Computed values

At the CHGNet 0.3.0 (machine-learned potential) level, CuO (copper monoxide) [No. 131] (at 6 GPa) shows a V/N of 11 Å3/atom. In experiments on CuO (C2/c) at ambient pressure, the volume is 10.13 Å³/atom (diffraction).
At the PBE level, the vanadium manganese phosphide VMnP [No. 129] (+3% biaxial strain in the (110) plane) (remark: doubtful) shows a V/N of 13 Å3/atom.
At the PBE level, the cobalt nickel silicide CoNi3Si4 [No. 6] shows a V/N of 12 Å3/atom.
According to PET-OMat-S (machine-learned potential), K2SeO [No. 186] (+0.8% uniaxial strain along [0001]) has a V/N of 27 Å3/atom.
According to LDA, ordered Sb2S1.5Te1.5 [No. 71] has a V/N of 26 Å3/atom.
At the PET-MAD-S 1.6 (machine-learned potential) level, the tantalum platinum germanide TaPtGe [No. 129] (at 2 GPa) shows a V/N of 17 Å3/atom.
According to PBE, Se (elemental selenium) [No. 12] (at 4.5 GPa) has a V/N of 22 Å3/atom. Measurements on Se (P21/c) at ambient pressure find a volume of 30.28 Å³/atom (diffraction).
At the Stillinger-Weber (force field) level, Zn2HgSeTe2 [No. 156] shows a V/N of 28 Å3/atom.
At the MACE-MPA-0 (machine-learned potential) level, infinite-layer CaCoO2 [No. 123] shows a V/N of 12 Å3/atom.
According to WC, B2 TiZn [Pm-3m] has a V/N of 15 Å3/atom.
At the PBE+D4 level, rock-salt rubidium chloride shows a V/N of 37 Å3/atom. When it is measured, the volume is 35.63 Å³/atom (diffraction).
At the PBE level, MnFeCo6 [P4/mmm] shows a V/N of 11 Å3/atom.
According to PBE, Ga2AlSb3 [P3m1] has a V/N of 30 Å3/atom.
At the revTPSS level, ZrN (zirconium(III) nitride) [No. 225] (at 10 GPa) shows a V/N of 12 Å3/atom. In experiments on ZrN (Fm-3m) at ambient pressure, the volume is 11.99 Å³/atom (diffraction).
At the PBEsol level, the vanadium molybdenum silicide VMoSi [No. 189] (at 3 GPa) shows a V/N of 14 Å3/atom.
According to PBE, the lutetium cobalt nickel boride Lu2CoNi2B6 [No. 65] has a V/N of 10 Å3/atom.
At the SevenNet-0+D3(BJ) (machine-learned potential) level, ordered Hf0.5Zr0.5O2 [No. 115] shows a V/N of 11 Å3/atom.
According to CHGNet 0.3.0+D3(BJ) (machine-learned potential), HfSnS4 [P-3m1] has a V/N of 22 Å3/atom.
At the GFN1-xTB (tight binding) level, TiO2-II [Pbcn] (+2.4% biaxial strain in the (010) plane) shows a V/N of 9 Å3/atom. Experiment gives unstrained TiO2 (P42/mnm) a volume of 10.40 Å³/atom (diffraction).
According to PBE+D3(BJ), HfAsI [No. 156] (+2% biaxial strain in the (0001) plane) has a V/N of 28 Å3/atom.
At the PBE level, HfSiO4 (hafnium(IV) silicate) [No. 216] shows a V/N of 23 Å3/atom. Experiment gives HfSiO4 (I41/amd) a volume of 10.73 Å³/atom (diffraction).
At the PBEsol level, IrIn3 intermetallic [No. 136] shows a V/N of 22 Å3/atom.
According to GFN1-xTB (tight binding), Sn2GeSi7 [Cm] has a V/N of 24 Å3/atom.
According to PBE, ordered Ba0.5Sr0.5ZrSe3 [No. 187] has a V/N of 28 Å3/atom.
According to MACE-MPA-0 (machine-learned potential), ordered Ba0.5Sr0.5Zr0.5Ti0.5O3 [No. 47] has a V/N of 14 Å3/atom.
According to CHGNet 0.3.0 (machine-learned potential), FeSbO4 (ferric antimonate) [No. 22] has a V/N of 13 Å3/atom.
According to PBEsol, Ir3PdGeSi3 [No. 6] has a V/N of 15 Å3/atom.
At the r2SCAN level, the sodium indium telluride NaInTe2 [No. 140] shows a V/N of 32 Å3/atom. Experimentally, NaInTe2 (I4/mcm) has a volume of 31.53 Å³/atom (diffraction).
At the rigid-ion Morse (force field) level, ScAlO3 [C2/m] (-0.75% biaxial strain in the (001) plane) shows a V/N of 10 Å3/atom. In the lab, unstrained ScAlO3 (Pnma) shows a volume of 9.30 Å³/atom (293 K, diffraction).
At the rev-vdW-DF2 level, GeBiSb3Te7 [No. 156] (-0.75% biaxial strain in the (0001) plane) shows a V/N of 32 Å3/atom.
At the PET-OMAD-S (machine-learned potential) level, Ga2Al2P3As [Pm] (+2.4% biaxial strain in the (100) plane) shows a V/N of 22 Å3/atom.
According to rigid-ion Morse (force field), ordered Sn0.5Si0.5O2 [No. 4] (-0.5% biaxial strain in the (010) plane) (remark: doubtful: it relaxed to a cell whose proportions differ from the given one's by over 8%) has a V/N of 14 Å3/atom.